r²SCAN+D3(BJ) predicts that monoclinic Bi2OS2 (C2/m) has a formation energy of -0.77 eV per atom.
HISS gives orthorhombic BeSe2Zn (Pmn2_1) a calculated band gap of 3.72 eV.
r2SCAN predicts that tetragonal Ca2Ni3P4 (P-4m2) has a resistivity at 300 K of 24.3 μΩ cm.
PET-OMat-S (machine-learned potential) gives NbWAl (Cmcm) a shear modulus (Hill average) of 61.09 GPa, a Young's modulus (Hill average) of 165.0 GPa, a Poisson's ratio (Hill average) of 0.351, a longitudinal speed of sound in a polycrystal of 5.117 km/s, a transverse speed of sound in a polycrystal of 2.453 km/s and an elastic Debye temperature of 322.2 K.
evGW0@r²SCAN predicts that rhombohedral GeSSnTe (R3m) ((0001) plane strained biaxially by +0.8%) (remark: doubtful: the gap is so narrow that the bands may be crossed or inverted) has a calculated band gap of 0.08 eV.
vdW-DF-cx predicts that orthorhombic CaI3In (Cmcm) has a calculated band gap of 2.80 eV.
LMBJ gives cubic AlLiPtTi (F-43m) a mean electron effective mass of 0.67 electron masses.
AM05 gives tetragonal NiZnZr2 (P4/mmm) a volume of 16.8 Å³ per atom.
r2SCAN gives rhombohedral Ag3AuSe2 (R-3m) a hole mass (harmonic mean over directions) of 0.629 m_e.
BLYP gives trigonal Mg3O4Zn (P3m1) ([0001] axis strained uniaxially by -2%) an energy relative to the unstrained cell of 2.515 meV/atom and a uniaxial stress, positive in tension of -3.135 GPa.
Experiment gives unstrained NiSi2 (Fm-3m) a volume of 13.17 Å³/atom (diffraction). GFN1-xTB (tight binding) predicts that NiSi2 (Fm-3m) (+3.6% biaxial strain in the (111) plane) has a volume of 15.4 Å³ per atom.
PET-OMat-S (machine-learned potential) gives rhombohedral AlIn2N5Sc2 (R3m) (remark: without LO-TO splitting) a highest zone-center phonon frequency of 642 cm⁻¹.
r2SCAN gives triclinic GeHfO7SiSn (P1) a highest zone-centre vibration of the computed cell of 953.5 cm⁻¹.
LDA gives Co2GaAl (Fm-3m) a lowest optical phonon at the zone centre (negative if imaginary) of 232.7 cm⁻¹.
r2SCAN gives tetragonal AgAl5TaTi (P4/mmm) a formation energy of -0.19 eV per atom.
r2SCAN gives triclinic AgBrI5Sr (P1) a density of states within about 0.4 eV of the Fermi level of 0.373 states/eV per atom.